| Compound | Symmetry | System | Method | Remark | Result | measured |
|---|---|---|---|---|---|---|
| thiospinel CoNi2S4 | Fd-3m | +1% biaxial strain in the (100) plane | DFT-PBE | - | mean atomic volume 15.0 Å^3/atom | - |
| AuBiV2O6 | Pmm2 | - | DFT-PBEsol | - | mean atomic volume 12.9 Å^3/atom | - |
| Ge2InScTe5 | P-3m1 | - | DFT (LDA) | - | density of electronic states g(E) within roughly 0.4 eV on either side of the Fermi level 0.271 states/eV per atom | - |
| SiSn | R-3m | - | DFT-PBEsol | - | mean atomic volume 26.7 Å^3/atom | - |
| Sn5CdS6 | Pm | - | DFT (LDA) | - | effective mass of electrons 0.32 m0 | - |
| SnZrPb2O6 | Amm2 | (100) in-plane biaxial strain of -3%, no out-of-plane cell relaxation | DFT-r2SCAN | - | mean nearest-neighbor separation 2.085 Å; min. O–1NN distance 1.978 Å; distance from oxygen to the furthest atom in its first coordination sphere 2.091 Å | - |
| L10 MnPt | - | at 10 GPa, relaxed from the Cmmm structure | DFT-PBEsol | - | calculated VBM–CBM gap 0.00 eV | MnPt (P4/mmm) at ambient pressure: band gap 0 eV (metallic, no gap) |
| Ge5SiN8 | R-3m | (10-10) in-plane biaxial strain of +2% | DFT-PBEsol | - | mean atomic volume 10.0 Å^3/atom | - |
| SnCs4PI3 | P-6m2 | +0.5% axial strain in the [0001] direction | DFT-PBE | doubtful | strain energy 0.190 meV/atom | - |
| Al3GaN4 | P3m1 | (0001) in-plane biaxial strain of +3% | DFT-PBEsol | - | effective mass of electrons 0.25 m0 | - |
| Zn4Te3S | Cc | P1 order with 42% unlike pairs | DFT-PBEsol | - | ρ 5.522 g/cm^3; mean nearest-neighbor separation 2.473 Å; cell parameter a 8.292 Å; b-axis length 14.39 Å; cell length c 7.978 Å; conventional-cell β 121.3 ° | - |
| Cd2STe | P-4m2 | - | GW (G0W0@PBE) | - | calculated direct band gap 1.104 eV | - |
| YAl3O6 | R3 | +1.6% uniaxial strain along [0001] | DFT-PBEsol | - | calculated direct band gap 5.105 eV | - |
| Zn2La | Imma | - | PW91 | - | density of electronic states g(E) within roughly 0.2 eV on either side of the Fermi level 0.856 states/eV per atom | - |
| hcp Pd | - | (10-10) in-plane biaxial strain of +1% | PET-OMAD-S (machine-learned potential) | - | strain energy 1.578 meV/atom; average in-plane stress (σxx + σyy)/2 (tensile > 0) 1.830 GPa | - |
| Mo2ZrO8 | C2/c | (010) in-plane biaxial strain of +3%, no out-of-plane cell relaxation | vdW-DF-cx | - | strain energy 19.41 meV/atom; average in-plane stress (σxx + σyy)/2 (tensile > 0) 7.553 GPa | - |